First-principles data

| crystal | symmetry | case | method | remark | result | observed |
|---|---|---|---|---|---|---|
| NbNi2 | Fd-3m | Al at the Ni position (AlNi), on 1 of 16 sublattice sites | HSEsol | - | density of states within about 0.4 eV of the Fermi energy 0.947 states/eV per atom | - |
| spinel MgV2O4 | Fd-3m | - | SCAN | not the ground state | density of states within about 0.4 eV of the Fermi energy 0.513 states/eV per atom; spin polarization near E_F 99.84 %; largest local spin magnetic moment μ_spin 1.834 μB | ordered moment = 0.47 μB (for V, the component along c, at a low temperature, by neutron diffraction, on a single crystal) |